Compound  Space group  System  Functional  Remark  Result  measured
Hg5SSe4  R3m  -  PET-OMat-S (machine-learned potential)  -  atomic volume 30.0 A^3/atom  -
L12 Pd3Au  Pm-3m  -  LDA  -  near-Fermi-level density of states (DOS, window half-width ≈ 0.2 eV) 1.366 states/eV per atom  -
CrSBr (chromium sulfur bromide)  Pmmn  at 4 GPa  rev-vdW-DF2  -  softest optical mode frequency at q = 0 (negative if unstable) 81.54 cm-1  -
Mn2FeNi9  Cmmm  +2% biaxial strain in the (001) plane  PBEsol  -  length of lattice vector a 5.047 Å; cell parameter along the b axis 15.15 Å; lattice constant c 3.427 Å; mass per unit volume 8.794 g/cm³; avg. NN distance rNN 2.465 Å; minimum distance from Ni to its nearest neighbors 2.459 Å  -
MnFe5Co  Cm  -  MEAM (force field)  without LO-TO splitting  top zone-centre optical mode 294 cm-1  -
Al4As3Sb  R3m  at 4 GPa  PBE  -  length of lattice vector a 4.061 Å; lattice constant c 39.89 Å; mass per unit volume 3.974 g/cm³; avg. NN distance rNN 2.460 Å; minimum distance from As to its nearest neighbors 2.436 Å; d_max from As to its first coordination shell 2.468 Å  -
NaAlGe  F-43m  -  PBEsol  -  enthalpy of formation -0.03 eV per atom  -
Ba2TiSbS6  P-3m1  -  LDA  -  near-Fermi-level density of states (DOS, window half-width ≈ 0.2 eV) 0.163 states/eV per atom  -
CrAu4  I4/m  -  PW91  -  calculated bandgap 0.00 eV  -
B2 AlPd  -  +0.8% uniaxial strain along [110]  MEAM (force field)  without LO-TO splitting  top zone-centre optical mode 262 cm-1  -
Sn5Ge3O8  Imm2  -  rVV10  -  atomic volume 17.4 A^3/atom  -
NaInOS  Pmm2  -  PBE  -  atomic volume 21.2 A^3/atom  -
Sn4SSeTe2  Pmm2  -  PBE  -  atomic volume 29.9 A^3/atom  -
edgarbaileyite (Hg6Si2O7)  -  -1% biaxial strain in the (010) plane  MACE-MPA-0 (machine-learned potential)  -  atomic volume 18.4 A^3/atom  unstrained Hg6Si2O7 (C2/m): volume = 16.74 Å³/atom (diffraction)
YLuAl2O6  P-3m1  +1.2% uniaxial strain along [0001]  MACE-MPA-0+D3(BJ) (machine-learned potential)  -  E(ε) − E(0) 0.858 meV per atom; uniaxial tensile stress (negative in compression) 2.009 GPa  -
Li2BiVS6  R-3  -  PET-OMat-S (machine-learned potential)  without LO-TO splitting  top zone-centre optical mode 345 cm-1  -
PbCdSe2  P3m1  -  PBEsol  doubtful  hole effective mass mh* harmonically averaged over directions 0.596 m0  -
MgZn2O3  P3m1  -  PBE  doubtful  hole effective mass mh* harmonically averaged over directions 0.623 m0  -
HfRuCoNi  F-43m  on the lattice of TiRuCoNi  r²SCAN  -  net magnetization 0.68 μB/atom  -
Pb2RuTaO6  Fm-3m  at 4 GPa  PBEsol  -  calculated bandgap 0.00 eV  -
CaCoNiAs2  I-4m2  -2% biaxial strain in the (110) plane  PBEsol  -  out-of-plane strain ε⊥ for the (110) orientation 2.865 %  -
HfPtSi  Pnma  +1.5% biaxial strain in the (001) plane, other dimensions held  r²SCAN  -  E(ε) − E(0) 9.837 meV per atom; ⟨σ∥⟩ (tension positive) 6.354 GPa  -
TaW3S8  Pmm2  -  LDA  -  near-Fermi-level density of states (DOS, window half-width ≈ 0.4 eV) 0.216 states/eV per atom  -
rock-salt rubidium chloride  Fm-3m  -  HSE06@PBE  -  calculated bandgap 6.23 eV  band gap = 8.2 eV (NaCl type)
Co5Ag6Au  P3m1  -  PET-OMat-S (machine-learned potential)  -  arithmetic mean of the Voigt and Reuss shear moduli 33.04 GPa; isotropic Young's modulus in the Voigt–Reuss–Hill (VRH) scheme 90.64 GPa; c11 183.7 GPa; c12 109.8 GPa; c13 76.47 GPa; c33 173.7 GPa  -
Ga7P4As3  R3m  -  PET-OMAD-S (machine-learned potential)  -  atomic volume 21.2 A^3/atom  -
SnGe2O6  C2  P1 order with 33% unlike pairs  PBE  -  atomic volume 15.5 A^3/atom  -
TiO2 (titania)  P3121  on the lattice of SnO2  HSEsol  -  calculated bandgap 5.05 eV  unstrained TiO2 (phase not stated): band gap = 3.0 eV (298 K)
TaMoC2  P-3m1  -  r²SCAN  -  softest optical mode frequency at q = 0 (negative if unstable) 141.5 cm-1  -
CdZn2S2Se  I-4m2  -  HSE06  -  calculated smallest valence-to-conduction band gap at the same k-point 2.495 eV  -
TiZrS4  P-3m1  +2.4% biaxial strain in the (0001) plane  LDA  -  calculated smallest valence-to-conduction band gap at the same k-point 0.159 eV  -
Ga3AlN4  P3m1  -  PBE  -  θD from elastic constants 663.0 K  -